Calculated properties

Calculations on Cd4HgS5 [P3m1] with PBE (remark: doubtful: it includes the strain energy of another functional's geometry) yield an E_form of -0.60 eV per atom.
With revPBE, we obtain for monoclinic AuB₈Fe [C2/m] (remark: doubtful) a density of states N(E) averaged over approximately E_F ± 0.2 eV of 0.304 states/eV per atom.
With PBEsol, we obtain for orthorhombic CaO₆Ru₂Sr [Amm2] (uniaxial strain ∥ [001]: -0.8%) an a-axis length of 7.328 Å, a b-axis length of 3.185 Å, a cell parameter along the c axis of 9.736 Å, a crystal density of 6.223 g/cm³, an average nearest-neighbor distance ⟨d_NN⟩ of 2.066 Å and a distance from oxygen to the closest atom in its first coordination shell of 1.932 Å.
Calculations on TiNbGeSi3 [C222] with PBE yield a density of states N(E) averaged over approximately E_F ± 0.4 eV of 0.292 states/eV per atom.
Calculations on MoCrC2 [P63/mmc] with PBE (remark: doubtful: the average over energy may be far from the value at the Fermi level itself, and can even change the other way) yield a density of states N(E) averaged over approximately E_F ± 0.2 eV of 0.317 states/eV per atom.
With PBE, we obtain for hexagonal ordered MnS₀.₅Se₀.₅ [P6̄m2] (uniaxial strain ∥ [11̄00]: -2%) a magnetization M of 0.00 Bohr magnetons per atom.
With HSE06, we obtain for cubic tricesium bismuthide [Fm3̄m] (in the Cs₃Sb lattice) a theoretical minimum direct energy gap of 1.372 eV.
Calculations on InVCSn [P3m1] (at 2 GPa) with PBEsol yield an average volume per atom of 18.8 Å³ per atom.
With PET-OMat-S+D3(BJ) (machine-learned potential), we obtain for a sheet of BP a mean in-plane stiffness (2D Young's modulus) of 129.2 N/m.
With PBE, we obtain for pyrochlore bismuth tin oxide (uniaxial strain ∥ [001]: +2%) a crystal density of 8.136 g/cm³, an average nearest-neighbor distance ⟨d_NN⟩ of 2.163 Å, a distance from bismuth to the closest atom in its first coordination shell of 2.334 Å, a distance from bismuth to the furthest atom in its first coordination sphere of 2.641 Å and a mean lateral strain ε_lat of -0.556 %.
With PBEsol, we obtain for monoclinic CoIrNi₂Si₄ [Pm] (biaxially strained by +1.2% in the (001) plane) a density of states N(E) averaged over approximately E_F ± 0.2 eV of 0.354 states/eV per atom, a strain energy E_s of 3.302 meV per atom and a mean in-plane stress σ_∥ (positive = tensile) of 3.697 GPa.
Calculations on monoclinic Ir₃O₈Rh [P2/m] with MACE-MPA-0 (machine-learned potential) yield an average volume per atom of 11.1 Å³ per atom.
Calculations on a two-dimensional structure of S₃Sb₄SeTe₂ (uniaxial strain of +4% parallel to the shortest primitive vector) with LDA yield a theoretical minimum direct energy gap of 0.833 eV.
Calculations on trigonal Al₂C₄Cr₃Ti₃ [P3̄m1] with SevenNet-l3i5 (machine-learned potential) yield a Hill-averaged shear modulus G_H of 76.90 GPa, an E_VRH of 202.7 GPa, a second-order elastic constant C11 of 305.0 GPa, a second-order elastic constant C12 of 139.5 GPa, a second-order elastic constant C13 of 128.2 GPa and a second-order elastic constant C33 of 269.4 GPa.
With GW (G0W0 from PBE), we obtain for B1 barium monotelluride (uniaxial strain ∥ [001]: +1.2%) a theoretical bandgap energy of 2.50 eV.
Calculations on cubic Fe₃Ta [Fm3̄m] with PBE yield a magnetization M of 1.26 Bohr magnetons per atom.
With PBE, we obtain for trigonal AlGa₅N₆ [P31m] (uniaxial strain ∥ [112̄0]: -1%) a m_e* of 0.19 m_e.
As measured, AlN (P63mc) has a volume of 10.43 Å³/atom (diffraction). Calculations on cubic aluminium nitride [Pa3̄] with MACE-MPA-0 (machine-learned potential) yield an average volume per atom of 10.1 Å³ per atom.
Calculations on tetragonal GaLa₂O₆Ti [P4/mmm] (at 5 GPa) with PBEsol yield a change in cell volume of -2.403 %.
Calculations on Sn2FeH6 [Fm-3m] (on the lattice of Pb2FeH6) with LDA (VWN) yield a theoretical bandgap energy of 0.19 eV.
Experiment gives PtSi (B31, Pnma) at ambient pressure a band gap of 0 eV (a metal, no gap). Calculations on orthorhombic PtSi [Pnma] (at 6 GPa) with WC yield a theoretical bandgap energy of 0.00 eV.
Calculations on orthorhombic Ag₃Ni₃Sn₂ [Pmm2] (biaxially strained by -0.5% in the (010) plane) with PBE yield a density of states N(E) averaged over approximately E_F ± 0.2 eV of 0.613 states/eV per atom.
With PBE, we obtain for rhombohedral Li₂NbO₆Ta [R3] (uniaxial strain ∥ [0001]: -0.8%) an a-axis length of 5.200 Å, a cell parameter along the c axis of 13.85 Å, a crystal density of 5.896 g/cm³, an average nearest-neighbor distance ⟨d_NN⟩ of 1.941 Å, a distance from tantalum to the closest atom in its first coordination shell of 1.914 Å and a distance from tantalum to the furthest atom in its first coordination sphere of 2.108 Å.
With revPBE, we obtain for orthorhombic ClCsI₂Sn [Pmmm] a lowest optical phonon frequency at Γ (imaginary shown as negative) of -111.2 cm^-1.
Calculations on CoPdNi2 [Pmm2] (-2.4% biaxial strain in the (010) plane) with PET-OMat-S (machine-learned potential) yield a strain energy E_s of 15.93 meV per atom and a mean in-plane stress σ_∥ (positive = tensile) of -9.463 GPa.
With PBE, we obtain for trigonal C₂N₂NbTa₃ [P3m1] a theoretical bandgap energy of 0.00 eV.
Experimentally, Se (P21/c) has a volume of 29.81 Å³/atom (299 K, diffraction). Calculations on cubic elemental selenium [Pm3̄m] with PBE yield an average volume per atom of 22.6 Å³ per atom.
Calculations on Hg2SeTe [R3m] with PBEsol (remark: without LO-TO splitting) yield a highest optical phonon frequency at Γ of 160 cm^-1.
Calculations on trigonal Al₃Ga₅S₂Se₆ [P3m1] with PBE+D3(BJ) yield a theoretical minimum direct energy gap of 1.057 eV.
With PBE+D3(BJ), we obtain for FeNbSe4 [Cm] a distance from iron to the closest atom in its first coordination shell of 2.411 Å and a distance from iron to the furthest atom in its first coordination sphere of 2.432 Å.
With PBE, we obtain for InAuSe [Cmme] a density of states N(E) averaged over approximately E_F ± 0.2 eV of 0.198 states/eV per atom.
With PBEsol, we obtain for MgGeN2 [R3m] a B_0 of 139 GPa.